Computed values

At the GFN1-xTB (tight binding) level, B3InP4 [P-4m2] shows a lowest optical phonon frequency at Γ (imaginary shown as negative) of -82.67 1/cm.
At the DFT-LDA level, OsCoSb4 [P2/m] (+1% biaxial strain in the (001) plane) shows a strain energy E<sub>s</sub> of 3.575 meV/atom and a mean in-plane stress (negative in compression) of 2.778 GPa.
At the PET-OMat-S (machine-learned potential) level, the magnesium lead sulfide MgPbS<sub>2</sub> [P4/mmm] (remark: without LO-TO splitting) shows a top zone-centre optical mode of 195 1/cm.
According to DFT-LDA, O3-sodium cobalt oxide (ε_[1-100] = +3%, uniaxial) has an electron effective mass m* of 1.09 m0.
According to DFT (PBEsol), InAlPSb [Pmm2] (ε_[100] = +1.5%, uniaxial) has a strain energy E<sub>s</sub> of 1.531 meV/atom and an applied uniaxial stress (σ > 0 for tension) of 1.209 GPa.
According to GFN1-xTB (tight binding), SiGe3 [P-4m2] (+3.6% biaxial strain in the (001) plane, other dimensions held) has a strain energy E<sub>s</sub> of 28.00 meV/atom and a mean in-plane stress (negative in compression) of 4.697 GPa.
According to PET-MAD-S 1.6 (machine-learned potential), CaMgPI [R3m] has a volume of 26.9 Å³/atom.
According to r2SCAN meta-GGA, SiGe [I-4m2] has a D(E) averaged from about 0.2 eV below to about 0.2 eV above E<sub>F</sub> of 0.339 states/eV per atom and a ⟨v<sub>F</sub>⟩ of 13.73 10⁵ m/s.
According to GW (G₀W₀@PBE), antifluorite rubidium selenide (biaxial ε<sub>∥</sub> = +0.8%, (110) plane) has a computed energy gap of 3.22 eV.
According to PBE+D3(BJ), AuBiH4 [Cmmm] (at 1.5 GPa) has a D(E) averaged from about 0.2 eV below to about 0.2 eV above E<sub>F</sub> of 0.254 states/eV per atom.
At the HSE06@PBE level, hafnium silicate [F-43m] (biaxial ε<sub>∥</sub> = -2.4%, (001) plane) shows a computed lowest direct bandgap of 6.322 eV.
According to r2SCAN meta-GGA, the lead zirconium hafnium oxide Pb<sub>2</sub>ZrHfO<sub>6</sub> [Pmm2] (biaxial ε<sub>∥</sub> = -1%, (001) plane) has an electron effective mass m* of 0.33 m0.
At the DFT (PBE) level, the yttrium scandium indium nitride YSc<sub>2</sub>InN<sub>4</sub> [P2/m] (ε_[001] = +1%, uniaxial) shows a lattice parameter along the a axis of 5.688 Å, a cell parameter along the b axis of 3.302 Å, a unit-cell edge length c of 5.809 Å, a density ρ of 5.672 g/cm3, a mean nearest-neighbour distance of 2.303 Å and a minimum first-shell distance around In of 2.369 Å.
At the rigid-ion Morse (force field) level, strontium zirconate [P4mm] (remark: doubtful) shows a volume of 14.4 Å³/atom. Experimentally, SrZrO3 (Pnma) has a volume of 13.79 Å³/atom (diffraction).
According to HSE06@PBE, Ga<sub>4</sub>TeSe<sub>2</sub>S [P3m1] (ordered, space group P3m1, 25% unlike pairs) has a computed energy gap of 1.22 eV.
According to PBE+D3, the indium gallium aluminum nitride In<sub>3</sub>Ga<sub>4</sub>AlN<sub>8</sub> [Pm] has a hole eff. mass (directional harmonic avg.) of 0.225 m0.
According to rev-vdW-DF2, h-boron nitride (biaxial ε<sub>∥</sub> = +2%, (0001) plane) has a strain energy E<sub>s</sub> of 22.56 meV/atom and a mean in-plane stress (negative in compression) of 19.58 GPa.
At the DFT (PBE) level, LaPt5 [P6/mmm] shows a D(E) averaged from about 0.2 eV below to about 0.2 eV above E<sub>F</sub> of 0.712 states/eV per atom.
At the r2SCAN+D3(BJ) level, La<sub>2</sub>GeCl<sub>2</sub> [R-3m] shows a volume of 30.6 Å³/atom.
According to DFT (PBE), stannous fluoride [P4<sub>1</sub>2<sub>1</sub>2] (ε_[100] = -0.8%, uniaxial) has a lowest optical phonon frequency at Γ (imaginary shown as negative) of 31.20 1/cm.
According to PET-OMAD-S (machine-learned potential), the silver gold telluride AgAuTe [Fddd] has a volume of 25.6 Å³/atom.
At the MACE-MPA-0 (machine-learned potential) level, the Ru-Co-Ni-Al compound RuCoNiAl<sub>3</sub> [P4mm] shows a bulk elastic modulus of 178 GPa.
At the BLYP level, the Ir-Cu-Al compound IrCuAl<sub>6</sub> [P-6m2] shows a computed energy gap of 0.00 eV.
According to DFT (PBEsol), Fe2Co3PtNi6 [Pm] (-2% biaxial strain in the (010) plane) has a longest Co–X distance (X = first-shell neighbor) of 2.553 Å and a strain perpendicular to the (010) plane of 2.453 %.